Calculated properties

compound	space group	system	lab value	theory	remark	result
intermetallic W2CoPtNi2	P4mm	-	-	DFT (PBEsol)	-	average DOS within approximately ±0.2 eV of the Fermi level 1.062 states/eV per atom; spin polarization ratio near the Fermi energy -22.95 %; G_VRH 106.1 GPa; isotropic Young's modulus in the Voigt–Reuss–Hill (VRH) scheme 281.9 GPa; C11 468.6 GPa; C12 160.4 GPa
intermetallic Mg2Nb2Sc	I4/mmm	-	-	DFT-LDA	doubtful	average DOS within approximately ±0.2 eV of the Fermi level 0.786 states/eV per atom
intermetallic HfFeHg4	F-43m	-	-	BLYP	-	average DOS within approximately ±0.2 eV of the Fermi level 0.615 states/eV per atom; spin polarization ratio near the Fermi energy 1.09 %; highest spin moment of any atom 2.656 μ_B
ZrTi2PtSi4 (zirconium titanium platinum silicide)	Pm	-	-	DFT (PBEsol)	-	average DOS within approximately ±0.2 eV of the Fermi level 0.580 states/eV per atom
Sc4Bi3Se	Cmmm	-	-	DFT (PBEsol)	-	average DOS within approximately ±0.2 eV of the Fermi level 0.397 states/eV per atom
LaCoGe3	I4mm	+2% biaxial strain in the (001) plane	-	rSCAN	-	average DOS within approximately ±0.2 eV of the Fermi level 0.394 states/eV per atom
intermetallic Ta2Fe3Co	R-3m	120° spin configuration	-	DFT (PBEsol)	-	average DOS within approximately ±0.2 eV of the Fermi level 1.454 states/eV per atom; highest spin moment of any atom 0.517 μ_B; total energy with respect to the ferromagnetically initialised state 43.23 meV per Fe atom
Hf1 Se3 Te1 V1	Pm	-	-	r2SCAN+D3(BJ)	-	average DOS within approximately ±0.2 eV of the Fermi level 0.384 states/eV per atom; highest spin moment of any atom 1.590 μ_B
In	Pa-3	-	-	r2SCAN meta-GGA	-	average DOS within approximately ±0.2 eV of the Fermi level 0.433 states/eV per atom
MoPd3Si2 (molybdenum palladium silicide)	P4/mmm	-	-	r2SCAN-L	-	average DOS within approximately ±0.2 eV of the Fermi level 0.641 states/eV per atom
Hf3 S1 Se1 Te4	P3m1	at p = 8 GPa	-	r2SCAN+D3(BJ)	-	average DOS within approximately ±0.2 eV of the Fermi level 0.232 states/eV per atom
Li2BaCd2Ge2 (lithium barium cadmium germanide)	R-3m	[1-100] axis strained uniaxially by +2%	-	DFT (PBEsol)	-	average DOS within approximately ±0.2 eV of the Fermi level 0.266 states/eV per atom; strain energy per atom 2.021 meV/atom; longitudinal stress in uniaxial tension (+) or compression (−) 1.550 GPa
α-NiS	P63/mmc	-1.5% biaxial strain in the (0001) plane	-	DFT-LDA	-	average DOS within approximately ±0.2 eV of the Fermi level 0.592 states/eV per atom; Fermi velocity averaged over the Fermi surface 3.759 10⁵ m/s; strain energy per atom 4.740 meV/atom; average of the two in-plane principal stresses (tension taken as positive) -4.155 GPa
Hf2 S4 Te2 Zr1	P-3m1	-	-	rev-vdW-DF2	-	average DOS within approximately ±0.2 eV of the Fermi level 0.261 states/eV per atom
intermetallic Sr2PtZn3Ga4	P-4m2	-	-	HSE06 hybrid DFT	-	average DOS within approximately ±0.2 eV of the Fermi level 0.361 states/eV per atom
FeGaAl	Pmmm	-	-	rMS-RPBEl	-	average DOS within approximately ±0.2 eV of the Fermi level 0.520 states/eV per atom; Fermi velocity averaged over the Fermi surface 4.759 10⁵ m/s; spin polarization ratio near the Fermi energy -31.25 %; highest spin moment of any atom 0.718 μ_B
intermetallic Cu5Pt3	P4/mmm	-	-	r2SCAN meta-GGA	-	average DOS within approximately ±0.2 eV of the Fermi level 0.526 states/eV per atom
Fe2ZnSn4	R-3m	-	-	r2SCAN meta-GGA	not the ground state	average DOS within approximately ±0.2 eV of the Fermi level 0.418 states/eV per atom; spin polarization ratio near the Fermi energy -17.48 %; highest spin moment of any atom 2.359 μ_B
Ba2RuCoO6 (barium ruthenium cobalt oxide)	Fm-3m	-	-	BLYP	-	average DOS within approximately ±0.2 eV of the Fermi level 0.841 states/eV per atom; spin polarization ratio near the Fermi energy 15.75 %; highest spin moment of any atom 2.728 μ_B
C1 N1 Ta2	P3m1	-	-	r2SCAN meta-GGA	-	average DOS within approximately ±0.2 eV of the Fermi level 0.550 states/eV per atom; Fermi velocity averaged over the Fermi surface 3.799 10⁵ m/s
TiCo2P2 (titanium cobalt phosphide)	I4/mmm	-	-	r2SCAN meta-GGA	-	average DOS within approximately ±0.2 eV of the Fermi level 0.446 states/eV per atom; spin polarization ratio near the Fermi energy 5.36 %; highest spin moment of any atom 0.626 μ_B
Cu2SnTe3 (copper tin telluride)	Imm2	-	-	r2SCAN+D3(BJ)	-	average DOS within approximately ±0.2 eV of the Fermi level 0.085 states/eV per atom
Fe6AlSi (iron aluminum silicide)	P4/mmm	-	-	r2SCAN-L	-	average DOS within approximately ±0.2 eV of the Fermi level 0.426 states/eV per atom; spin polarization ratio near the Fermi energy -58.92 %; highest spin moment of any atom 2.409 μ_B
Co2B	I4/mcm	-1.2% biaxial strain in the (001) plane	unstrained Co2B (tetragonal CuAl2-type, I4/mcm): ordered moment = 0.8 μB (for Co)	DFT-LDA	-	average DOS within approximately ±0.2 eV of the Fermi level 1.034 states/eV per atom; spin polarization ratio near the Fermi energy -48.05 %; highest spin moment of any atom 0.807 μ_B; magnetocrystalline anisotropy energy (MAE, easy axis positive) 0.000 meV/atom; volumetric magnetocrystalline anisotropy K_mc (positive for easy axis, negative for easy plane) -0.002 MJ/m³; orbital magnetic moment μ_L of the most magnetic species 0.027 μ_B
HgGeBi2	I-42d	-0.8% uniaxial strain along [110]	-	mBEEF	-	average DOS within approximately ±0.2 eV of the Fermi level 0.176 states/eV per atom
intermetallic VFe3	Pm-3m	-	-	MS-B86bl	doubtful	average DOS within approximately ±0.2 eV of the Fermi level 0.739 states/eV per atom; Fermi velocity averaged over the Fermi surface 3.673 10⁵ m/s; spin polarization ratio near the Fermi energy -42.64 %; highest spin moment of any atom 1.295 μ_B
body-centered cubic Al	-	at p = 10 GPa	-	AM05	-	average DOS within approximately ±0.2 eV of the Fermi level 0.384 states/eV per atom; Fermi velocity averaged over the Fermi surface 15.82 10⁵ m/s
Ge1 S2	P63/mmc	-	-	r2SCAN meta-GGA	-	average DOS within approximately ±0.2 eV of the Fermi level 0.379 states/eV per atom
LaFe2Ge (lanthanum iron germanide)	P63/mmc	-	-	DFT (PBEsol)	-	average DOS within approximately ±0.2 eV of the Fermi level 0.637 states/eV per atom; spin polarization ratio near the Fermi energy 8.45 %; G_VRH 43.78 GPa; isotropic Young's modulus in the Voigt–Reuss–Hill (VRH) scheme 115.2 GPa; C11 230.2 GPa; C12 102.6 GPa
Bi-IV	Cmce	-	-	optB88-vdW	-	average DOS within approximately ±0.2 eV of the Fermi level 0.552 states/eV per atom
intermetallic TiCu2Al	P63/mmc	(0001)-plane biaxial strain: +1.5%	-	HSEsol	-	average DOS within approximately ±0.2 eV of the Fermi level 0.252 states/eV per atom
intermetallic RuPd5	C2/m	-	-	HSE06 hybrid DFT	-	average DOS within approximately ±0.2 eV of the Fermi level 0.731 states/eV per atom